Computed values

intermetallic Mg3Pt2PdGa3 [P-62m] / PET-MAD-S 1.6 (machine-learned potential) / volume 17 A^3/atom
LiYS2 [I41/amd] / r²SCAN / volume 21 A^3/atom
intermetallic NbCu2 [P6/mmm] / r²SCAN / volume 14 A^3/atom
intermetallic Nb2RuMo [C2/m] / LDA / volume 16 A^3/atom
KAgZn3S4 [Cm] / HSE / volume 22 A^3/atom
Ge4SnSSe4 [R3m], uniaxial strain ∥ [1-100]: +1.5% / GGA-PBEsol / volume 22 A^3/atom
Fr2PdPtO4 (francium palladium platinum oxide) [Amm2] / PET-MAD-S 1.6 (machine-learned potential) / volume 25 A^3/atom
Cd7S4Te3 [Imm2] / Stillinger-Weber (force field) / volume 28 A^3/atom
GeSi2C2Sn [I-4m2] / AM05 / volume 15 A^3/atom
CuIn [P63/mmc], +3% uniaxial strain along [1-100] / HSE (remark: doubtful: the k-mesh, or the interpolation on it, may be too coarse) / volume 19 A^3/atom
Sc3ZnO (scandium zinc oxide) [Pm-3m] / r²SCAN / volume 16 A^3/atom
YSH [P-6m2], -0.8% equibiaxial strain in (11-20) / PET-OMat-S (machine-learned potential) / volume 15 A^3/atom
CuInSSe [I212121] / vdW-DF3-opt2 / volume 23 A^3/atom
Nb5WC3N3 [P3m1] / HSE / volume 11 A^3/atom
cubic ZnTe, at p = 2 GPa / WC / volume 27 A^3/atom [measured: ZnTe (F-43m) at ambient pressure: volume = 28.22 Å³/atom (diffraction)]
Hg3STe2 [P3m1] / GGA-PBEsol / volume 31 A^3/atom
Mo5GeSi4 [P4/mmm] / r²SCAN / volume 14 A^3/atom
HfCdNAs [R-3m] / r²SCAN / volume 18 A^3/atom
Hf2NbV5S12 (hafnium niobium vanadium sulfide) [P1] / GGA-PBEsol / volume 19 A^3/atom
Li2S (lithium sulfide) [Pnma], -1% equibiaxial strain in (100) / PET-OMat-S (machine-learned potential) / volume 14 A^3/atom [measured: unstrained Li2S (Fm-3m): volume = 15.62 Å³/atom (diffraction)]
Nb2MoCN2 [Amm2] / r²SCAN / volume 11 A^3/atom
HfCu4Ga [F-43m] / GGA-PBEsol / volume 13 A^3/atom
intermetallic VCuAl [P4/nmm] / r2SCAN+SOC / volume 13 A^3/atom
InGaAs2 (indium gallium arsenide) [R3m] / r2SCAN+D3(BJ)-ATM / volume 25 A^3/atom